DFT results

beta-Ta (P42/mnm), -3% uniaxial strain along [001] by SevenNet-l3i5 (machine-learned potential) -> V/N 18.6 Å3/atom; vs experiment: unstrained Ta (P-421m): volume = 18.34 Å³/atom (diffraction)
trigonal S (P3121) by PBE+D3(BJ) -> V/N 23.8 Å3/atom; vs experiment: S (Fddd): volume = 25.78 Å³/atom (diffraction)
monoclinic MgCdZn2O4 (Pm) by MACE-MPA-0 (machine-learned potential) -> V/N 13.4 Å3/atom
monoclinic TaNb3Si3Ge (Pm) by GGA-PBEsol -> V/N 16.0 Å3/atom
monoclinic HfPtSe2Te2 (P2/m), P = 6 GPa by r²SCAN -> V/N 23.2 Å3/atom
monoclinic Ge2SbPO (Cm), -2.25% biaxial strain parallel to (100) by LDA -> V/N 20.3 Å3/atom
trigonal CdHgBe2S4 (P3m1) by PET-OMat-S (machine-learned potential) -> V/N 20.1 Å3/atom
trigonal ordered Ge0.25Si0.75O2 (P3m1) by rigid-ion Morse (force field) -> V/N 17.9 Å3/atom
monoclinic As3Ga2AlN6 (Cm) by GGA-PBE -> V/N 14.1 Å3/atom
orthorhombic MnFeCo2Ni4 (Pmm2), +0.5% biaxial strain parallel to (010) by MEAM (force field) -> V/N 11.3 Å3/atom
hexagonal GaB5N3As3 (P-6m2) by GFN1-xTB (tight binding) (remark: doubtful: it relaxed to a cell whose proportions differ from the given one's by over 8%) -> V/N 12.8 Å3/atom
La2TiGaO6 (P4/mmm), at 10 GPa by CHGNet 0.3.0 (machine-learned potential) -> V/N 11.6 Å3/atom
orthorhombic LiGaAsCl (I212121), -2% biaxial strain parallel to (010) by PET-MAD-S 1.6+D3(BJ) (machine-learned potential) -> V/N 21.6 Å3/atom
hexagonal TiAl (P-6m2) by LAK -> V/N 16.9 Å3/atom
monoclinic LaYNb2O8 (P2), +1.5% biaxial strain parallel to (100) by GGA-PBEsol -> V/N 13.0 Å3/atom
hexagonal Nb2CrN3 (P-6m2), P = 4 GPa by LDA -> V/N 9.5 Å3/atom